Calculated properties

When B1 In1 Ir2 [No. 63] is calculated with rSCAN, the density of states within about 0.2 eV of the Fermi level is 0.279 states/eV per atom.
When LiCo3C [Pm-3m] is calculated with PBEsol+DMFT, the calculated band gap is 0.0 eV.
When N2 O1 Zr2 [No. 139] (+3% biaxial strain in (100), no Poisson relaxation) is calculated with evGW0@r2SCAN, the calculated band gap is 3.0 eV.
We ran DFT (r2SCAN) on Pd4 W1 [No. 87] (remark: doubtful: it includes the strain energy of another functional's geometry) and found that its formation energy is -0.1 eV per atom.
When Co6 Mo7 [No. 166] is calculated with EAM (force field), the volume is 14 Å³ per atom.
We ran DFT-PBEsol on Al5 Co1 Hf1 [No. 123] and found that its volume is 16 Å³ per atom.
When In3 Mn2 Ni1 [No. 123] is calculated with MACE-MPA-0 (machine-learned potential), the volume is 17 Å³ per atom.
We ran TM on MgGeN2 (magnesium germanium nitride) [No. 166] (-0.5% axial strain in the [1-100] direction) and found that its volume is 9 Å³ per atom.
We ran rVV10 on C8H5ClN4 [No. 2] (+0.5% (001) biaxial strain) and found that its electron effective mass is 1.86 electron masses.
We ran TPSS on Al1 Ba1 Co1 Zn1 [No. 160] (+4.5% (11-20) biaxial strain) and found that its density of states within about 0.2 eV of the Fermi level is 0.840 states/eV per atom and its mean Fermi velocity is 3.057 10⁵ m/s.
When Ba2 I6 Sr1 [No. 189] is calculated with r2SCAN+D3(BJ), the electron effective mass is 0.51 electron masses.
We ran PET-MAD-S 1.6 (machine-learned potential) on ordered SrSe0.25Te0.75 [No. 65] (remark: without LO-TO splitting) and found that its highest zone-center phonon is 158 cm⁻¹.
We ran DFT (r2SCAN) on Al3 Ni1 Ru2 [No. 123] and found that its density of states within about 0.2 eV of the Fermi level is 0.527 states/eV per atom.
When Ge1 Ir1 Ru3 Si2 Zr2 [No. 38] is calculated with HSEsol (remark: doubtful: the average over energy may be far from the value at the Fermi level itself, and can even change the other way), the density of states within about 0.2 eV of the Fermi level is 0.303 states/eV per atom.
We ran DFT-PBEsol on Al4 Fe1 Ge2 Y2 [No. 139] and found that its lattice constant a is 4.087 Å, its lattice constant c is 19.52 Å, its density is 4.958 g/cm³ and its mean distance to the nearest neighbour is 2.612 Å. In the lab, it shows a = 4.138 Å (polycrystal, powder XRD).
When CuAu-ordered GaP0.5As0.5 (+1% (001) biaxial strain) is calculated with DFT-PBEsol, the lattice constant a is 3.962 Å, the lattice constant c is 5.496 Å, the density is 4.723 g/cm³, the mean distance to the nearest neighbour is 2.397 Å, the shortest distance from As to its first shell of neighbours is 2.440 Å and the longest distance from As to its first shell of neighbours is 2.440 Å.
We ran DFT (r2SCAN) on FePd [Pm-3m] (remark: not the ground state) and found that its density of states within about 0.2 eV of the Fermi level is 1.024 states/eV per atom, its mean Fermi velocity is 3.378 10⁵ m/s, its spin polarisation near the Fermi level is -78.56 % and its largest spin moment on one atom is 3.263 μB. As measured, FePd (CuAuI type, P4/mmm) has an ordered moment of 2.85 μB (for Fe).
When C7H5Br2NO2 [P-1] is calculated with HSE06+D3, the longest distance from N to its first shell of neighbours is 1.366 Å.
When InGa2AlAs4 [Pm] (+0.75% uniaxial strain along [100]) is calculated with PET-OMat-S (machine-learned potential), the volume is 25 Å³ per atom.
We ran HSE03 on Ca1 P1 Pd2 Si1 [No. 107] (+1% axial strain in the [100] direction) and found that its calculated band gap is 0.0 eV.
When Ir1 Mn1 [No. 123] (shear strain of +3.6% between the [110] and [001] directions) is calculated with hybrid DFT (HSE06) (remark: doubtful: the result may have an error that comes from the set-up or the analysis), the largest spin moment on one atom is 4.205 μB.
When Al3 Cu1 Mo2 [No. 123] (+1% (001) biaxial strain) is calculated with PET-OMAD-S (machine-learned potential), the volume is 15 Å³ per atom.
We ran DFT (r2SCAN) on NbN (niobium(III) nitride) [No. 225] (remark: doubtful) and found that its bulk modulus is 325 GPa. In experiments on it, the bulk modulus is 348 GPa.
When Ga1 H5 Na2 [No. 123] is calculated with N12 (remark: doubtful), the mean electronic relative permittivity is 3.612 and the long-wavelength refractive index (mean over directions) is 1.900.